Formula; Space group; Case; Functional; Remark; Calculated E_gap [eV]; lab value
CdZn2Te3; P3m1; +1% uniaxial strain along [1-100]; DFT (PBE); -; 0.68; -
beta-quartz germanium dioxide; -; at 6 GPa; r²SCANh; -; 4.98; GeO2 (rutile, P42/mnm) at ambient pressure: band gap = 4.68 eV
NbZrC2; P3m1; -; DFT-LDA; -; 0.00; -
AlAs3In5P3; P3m1; +3.6% shear strain between [11-20] and [1-100]; HSE06@PBE; -; 0.90; -
Ag2Nb2O3Se3; R3; at 8 GPa; DFT (PBE); -; 0.00; -
CoO2Zn; R-3m; started as R-3m; r2SCAN meta-GGA; not the ground state; 0.68; -
GeMoO6Sr; P312; -; HSE03; -; 2.94; -
CdS2Zn; P-4m2; -; HSE06@PBE; -; 2.52; -
SnSi4C3Ge2; R3m; at 2 GPa; WC; -; 0.00; -
BiO6Pb2Sc; P4/mmm; at 3 GPa; DFT-LDA; -; 0.00; -
CsTiBr3; P63/mmc; -; r2SCAN meta-GGA; -; 0.00; -
cubic sodium thioantimonate; -; -1% uniaxial strain along [111]; HSE06@PBE; -; 2.98; -
O1-nickel dioxide; P-3m1; -; LDA (VWN); -; 0.68; -
CdO2Zn; P3m1; +1.5% biaxial strain in the (0001) plane; revPBE; -; 0.17; -
silver bismuthate (AgBiO3); R-3; -; DFT-LDA; -; 0.00; optical gap = 0.8 eV (diffuse reflectance)
bct silicon; I4/mmm; -; r2SCAN meta-GGA; -; 0.40; Si (diamond structure, Fd-3m): band gap = 1.12 eV
FeAg; R-3m; +0.8% biaxial strain in the (10-10) plane; DFT (PBE); -; 0.00; -
PZT 50/50 (Pb2ZrTiO6); I4mm; -; HSE06 hybrid DFT; -; 3.43; -
zinc metavanadate (ZnV2O6); C2; +2.4% biaxial strain in the (001) plane; PBE0; doubtful: this method may have relaxed the cell to another structure than the given one; 4.74; unstrained ZnV2O6 (C2/m): band gap = 2.09 eV (powder, diffuse reflectance)
gallium(II) sulfide (GaS); Fm-3m; -; DFT-LDA; -; 0.00; GaS (beta polytype, hexagonal, P63/mmc): band gap = 2.53 eV (300 K, photomodulated reflectance)
ferroelectric orthorhombic hafnium oxide; -; -; DFT (PBEsol); -; 4.42; HfO2 (amorphous): band gap = 5.7 eV (electron energy loss spectroscopy)
AlCTiW; P-3m1; -; DFT (PBE); -; 0.00; -
Ba2O6SiTi; Fm-3m; -; HSE06 hybrid DFT; -; 3.75; -
Hf3ZrSe8; C2/m; +2% biaxial strain in the (100) plane; HSE06 hybrid DFT; -; 1.17; -